First-principles data

Formula  Space group  System  Method  Remark  Result  experiment
ordered CaS$_{0.5}$Te$_{0.5}$  No. 166  -  PET-OMAD-S (machine-learned potential)  -  incompressibility 49 GPa  -
ordered In$_{1.5}$Ga$_{0.5}$Ge$_2$O$_7$  No. 166  -  HSE06  -  calculated density 6.876 g/cm^3; mean nearest-neighbour (NN) spacing 1.914 Å; lattice constant a 6.841 Å; lattice constant c 16.60 Å; mean In–neighbor distance (2 nearest neighbors) 2.153 Å; mean Ga–neighbor distance (2 nearest neighbors) 1.908 Å  -
AlBAs$_2$  No. 115  -  PBEsol  -  volume per atom 18.0 A^3/atom  -
Ru2Pt  I4/mmm  -  r2SCAN+rVV10  -  volume per atom 14.0 A^3/atom  -
PoAl$_2$S$_4$  No. 87  -  rVV10+SOC  -  Voigt–Reuss–Hill shear modulus 19.12 GPa; Young's modulus (Voigt–Reuss–Hill average) 45.26 GPa; C11 46.18 GPa; C12 -0.57 GPa; C13 12.50 GPa; C33 93.36 GPa  -
Cd5MgS4Te2  P3m1  -  r2SCAN  -  volume per atom 28.0 A^3/atom  -
ordered Ge$_{0.7}$Si$_{0.3}$  No. 160  +1.6% biaxial strain in the (11-20) plane  Tersoff (force field)  without LO-TO splitting  ω$_{max}$(Γ) 479 cm^-1  -
gallium orthotantalate (GaTaO$_4$)  No. 65  -  r2SCAN  -  effective mass of electrons 0.66 m_0  -
2H-tungsten(IV) sulfide  -  -0.75% biaxial strain in the (0001) plane  rev-vdW-DF2  -  energy relative to the unstrained structure 2.139 meV/atom; average of the two in-plane principal stresses (tension taken as positive) -2.252 GPa  -
La$_3$YBi$_4$  No. 65  -  r2SCAN  -  lattice constant a 9.302 Å; unit-cell parameter b 13.16 Å; lattice constant c 4.657 Å; calculated density 7.818 g/cm^3; mean nearest-neighbour (NN) spacing 3.263 Å; d$_{min}$(La–first shell) 3.290 Å  -
Zr$_2$MoAg  No. 123  -  SevenNet-l3i5 (machine-learned potential)  doubtful: it relaxed to a cell whose proportions differ from the given one's by over 8%; without LO-TO splitting  ω$_{max}$(Γ) 183 cm^-1  -
Co$_2$VSi$_3$  No. 115  -  HSEsol  -  calculated E$_{gap}$ 0.00 eV  -
copper(II) metasilicate (CuSiO$_3$)  No. 51  -0.5% biaxial strain in the (001) plane  r2SCAN+D3(BJ)  not the ground state  volume per atom 11.2 A^3/atom  unstrained CuSiO3 (R-3): volume 15.50 Å³/atom (diffraction)
1T-titanium(IV) telluride  -  +1.5% uniaxial strain along [1-100]  GW (G₀W₀@PBEsol)  -  calculated E$_{gap}$ 0.00 eV  unstrained TiTe2 (P-3m1): band gap 0 eV (metallic, no gap)
Ti$_3$NiN  No. 63  -  HSE06  -  frequency of the lowest Γ-point optical mode (negative values denote imaginary frequencies) 147.6 cm^-1  -
BaAg2SiSe2Te2  C2  -  LDA  -  ΔH$_f$ -0.61 eV/atom  -